DFT results

Ni$_{3}$Nb$_{5}$ [P4/mmm]; DFT-PBEsol; volume: 15 Å³/atom
VCsBr$_{6}$ [F$\bar{4}$3m]; DFT (LDA); formation energy: -1.5 eV/atom
W3VS8 [P-6m2]; rev-vdW-DF2; density of states within about 0.4 eV of the Fermi level: 0.180 states/eV per atom; spin polarisation near the Fermi level: -14.12 %; largest spin moment on one atom: 0.615 μB
LaH$_{2}$I [R$\bar{3}$m]; PET-OMAD-S+D3(BJ) (machine-learned potential); formation energy: -1.0 eV/atom
Ni$_{3}$Co$_{4}$Pt [Pmm2]; DFT-PBEsol; lattice constant a: 2.525 Å; lattice constant b: 3.506 Å; lattice constant c: 10.03 Å; density: 11.36 g/cm³; mean distance to the nearest neighbour: 2.418 Å; shortest distance from Pt to its first shell of neighbours: 2.525 Å
UNiSb2 [P4/nmm]; r2SCAN+SOC (remark: not the ground state); net magnetic moment: 0.5 μB/atom
Ru$_{5}$Mo [Cmmm], (001)-plane biaxial strain: +2%; WC; density of states within about 0.2 eV of the Fermi level: 1.100 states/eV per atom
CdSn$_{2}$Pb$_{3}$S$_{6}$ [C2/m]; DFT-HSE06; calculated smallest direct gap: 0.591 eV; hole mass (harmonic mean over directions): 0.145 m_e
TlAgTe$_{2}$ [I$\bar{4}$2d]; DFT-PBEsol; bulk modulus: 41 GPa
Rh$_{3}$Mn$_{2}$Sb [P$\bar{3}$m1], +3% (0001) biaxial strain, out-of-plane dimension fixed; DFT-PBEsol (remark: doubtful); energy relative to the unstrained cell: 33.42 meV/atom
Pd$_{3}$HfSi$_{5}$ [Imm2]; mBEEF; formation energy: -0.3 eV/atom
CoPtNi2Si5 [Imm2]; vdW-DF-cx; density of states within about 0.2 eV of the Fermi level: 0.391 states/eV per atom
CH$_{5}$NS$_{2}$ [Pc], P = 4 GPa; DFT-r2SCAN; calculated band gap: 1.5 eV
CaGe$_{4}$O$_{9}$ [C2], (010)-plane biaxial strain: +0.5%; DFT-HSE06; calculated band gap: 5.1 eV
Rh$_{4}$Y$_{3}$CeP$_{4}$ [C2]; PET-OMat-S (machine-learned potential); volume: 19 Å³/atom
Pd$_{9}$Mn$_{2}$Zr [P4/mmm], +2.4% axial strain along [100] at fixed cross-section; OFR2; calculated band gap: 0.0 eV
Al$_{5}$Cu$_{4}$Rh [C2/m]; DFT-r2SCAN; formation energy: -0.4 eV/atom
ZnOsSr$_{2}$O$_{6}$ [C2/m]; DFT-PBEsol; density of states within about 0.2 eV of the Fermi level: 0.420 states/eV per atom; spin polarisation near the Fermi level: 92.22 %; largest spin moment on one atom: 1.278 μB
LaYFe2CSi2 [Cm]; HSE03; volume: 16 Å³/atom
La$_{2}$MgSiS$_{6}$ [R$\bar{3}$]; DFT-PBEsol; shear modulus (Hill average): 18.62 GPa; Young's modulus (Hill average): 51.39 GPa; elastic constant C11: 120.6 GPa; elastic constant C12: 64.28 GPa; elastic constant C13: 42.59 GPa
AlGaS3 [Pmm2], on the lattice of AlGaSe3; DFT-PBEsol; mean electron effective mass: 0.32 m_e
C4Si [R3m], +2.4% uniaxial strain along [0001]; GFN1-xTB (tight binding); mean electron effective mass: 0.83 m_e
C$_{4}$H$_{12}$Cl$_{2}$CoN$_{20}$ [P4nc]; r2SCAN+rVV10; net magnetic moment: 0.0 μB/atom
Mg2PbH6 [P-31m]; DFT-r2SCAN; hole mass (harmonic mean over directions): 0.390 m_e; shear modulus (Hill average): 22.97 GPa; Young's modulus (Hill average): 58.55 GPa; elastic constant C11: 82.39 GPa; elastic constant C12: 30.87 GPa
Cu$_{2}$AuNi$_{3}$Sb$_{2}$ [Amm2]; MACE-MPA-0 (machine-learned potential) (remark: without LO-TO splitting); highest zone-center phonon frequency: 181 cm-1
Cd$_{7}$Se$_{3}$Te$_{4}$ [R3m]; MACE-MPA-0 (machine-learned potential); bulk modulus: 36 GPa
CuCoCa2O4 [Immm], Immm order with 50% unlike pairs; CHGNet 0.3.0 (machine-learned potential); energy relative to the Cmmm order: -1.619 meV/atom
La3Ni2Ge2 [Immm]; DFT-r2SCAN; volume: 24 Å³/atom
PbTlI$_{2}$Br [Pmmm]; DFT (LDA); mean electron effective mass: 0.59 m_e
ScB$_{12}$ [Fm$\bar{3}$m]; PET-OMat-S (machine-learned potential); volume: 8 Å³/atom; vs experiment: volume 7.80 Å³/atom (diffraction)
Cu4ZnCdO8 [F-43m]; optB88-vdW; net magnetic moment: 0.0 μB/atom
HBr phase III [Cmc21], -1.2% biaxial strain in the (001) plane; HSE06@PBE; calculated smallest direct gap: 5.838 eV